DFT results

In the lab, CdTe (F-43m) shows a band gap of 1.56 eV (bulk). DFT-PBE predicts that zinc-blende CdTe in F-43m has a calculated maximum bandgap in the neighbourhood of the Fermi energy of 0.881 eV and a calculated energy gap between occupied and unoccupied states of 0.881 eV.

DFT-r2SCAN gives monoclinic Ge$_3$Si$_{11}$ in Cm a calculated maximum bandgap in the neighbourhood of the Fermi energy of 0.675 eV and a calculated energy gap between occupied and unoccupied states of 0.675 eV.

DFT-PBE predicts that an Ag$_{Ge}$ center in rhombohedral GST-124 (GeSb$_2$Te$_4$) in R3m (1 in every 4 substituted) has a calculated maximum bandgap in the neighbourhood of the Fermi energy of 0.244 eV and a calculated energy gap between occupied and unoccupied states of 0.000 eV.

HSE06@PBE gives a He$_{i}^{0}$ center in orthorhombic Na$_2$CdSiO$_4$ in C222$_1$ (simulation box of 32 atoms) a calculated maximum bandgap in the neighbourhood of the Fermi energy of 4.166 eV and a calculated energy gap between occupied and unoccupied states of 4.166 eV.

DFT-PBEsol predicts that orthorhombic GeSc$_2$Se$_2$Te$_2$ in Imm2 has a calculated maximum bandgap in the neighbourhood of the Fermi energy of 0.251 eV and a calculated energy gap between occupied and unoccupied states of 0.251 eV.

r2SCAN+rVV10 gives Pb substituting for Sb in GeBiSbS4 in R3m (1 in 4) a calculated maximum bandgap in the neighbourhood of the Fermi energy of 0.507 eV and a calculated energy gap between occupied and unoccupied states of 0.000 eV.

Experiment gives Li3VO4 (Pmn21) an optical gap of 3.87 eV (single crystal, UV-visible transmission edge). DFT-r2SCAN predicts that Li3VO4 in Pmn21 has a calculated maximum bandgap in the neighbourhood of the Fermi energy of 4.426 eV and a calculated energy gap between occupied and unoccupied states of 4.426 eV.

DFT-PBE gives a F$_{O}$ center (site 5 of 5) in orthorhombic ordered W$_{0.75}$Mo$_{0.25}$O$_3$ in Pmm2 (1 in every 24 substituted) a calculated maximum bandgap in the neighbourhood of the Fermi energy of 0.482 eV and a calculated energy gap between occupied and unoccupied states of 0.000 eV.

SCAN gives monoclinic Sc$_5$Al$_2$N$_7$ in C2/m a calculated maximum bandgap in the neighbourhood of the Fermi energy of 0.747 eV and a calculated energy gap between occupied and unoccupied states of 0.747 eV.

DFT-HSE06 gives an O$_{F}$ center (1-fold site) in a sheet of vanadium(IV) fluoride (VF$_4$) (dopant: O, 12.5%) (remark: doubtful) a calculated maximum bandgap in the neighbourhood of the Fermi energy of 3.003 eV.

HSE06@PBE predicts that a Ge$_{Sn}^{0}$ center (site 1 of 2) in monoclinic ordered Sn$_{0.75}$Ge$_{0.25}$O$_2$ in P2/m (simulation box of 24 atoms) has a calculated maximum bandgap in the neighbourhood of the Fermi energy of 2.344 eV and a calculated energy gap between occupied and unoccupied states of 2.344 eV.

Experimentally, MgZn2O3 (alloy, P63mc) has a band gap of 3.99 eV (film, optical transmission). DFT-HSE06 gives Mn substituting for Zn in MgZn2O3 in Imm2 (25% Mn) a calculated maximum bandgap in the neighbourhood of the Fermi energy of 2.019 eV, a calculated energy gap between occupied and unoccupied states of 2.019 eV, a M$_{tot}$ per cell of 5 μB and a largest single-site spin moment (m$_{max}$) of 4.016 μB.

In the lab, LiI (P63mc) shows an optical gap of 6.12 eV (film, exciton spectrum). DFT-HSE06 gives a Vac$_{I}^{0}$ center in hexagonal lithium iodide (36-atom simulation cell, -1.2% equibiaxial strain parallel to (0001)) a calculated maximum bandgap in the neighbourhood of the Fermi energy of 3.082 eV, a calculated energy gap between occupied and unoccupied states of 1.132 eV, a M$_{tot}$ per cell of 1 μB and a largest single-site spin moment (m$_{max}$) of 0.023 μB.

DFT-HSE06 predicts that a Se$_{Cl}$ center in caesium silver indium chloride double perovskite in Fm-3m (dopant: Se, 8.33%) has a calculated maximum bandgap in the neighbourhood of the Fermi energy of 1.119 eV, a calculated energy gap between occupied and unoccupied states of 0.000 eV, a M$_{tot}$ per cell of 1 μB and a largest single-site spin moment (m$_{max}$) of 0.563 μB.

Experimentally, undoped GeSe (Pnma) has a band gap of 1.0 eV (single crystal, optical absorption). DFT-PBE gives an O$_{i}^{0}$ center in rhombohedral germanium(II) selenide (simulation box of 32 atoms) a calculated maximum bandgap in the neighbourhood of the Fermi energy of 0.512 eV and a calculated energy gap between occupied and unoccupied states of 0.512 eV.

PBE+D3(BJ) predicts that tetragonal Li$_2$GaAlTe$_4$ in I-4 has a calculated maximum bandgap in the neighbourhood of the Fermi energy of 1.684 eV and a calculated energy gap between occupied and unoccupied states of 1.684 eV.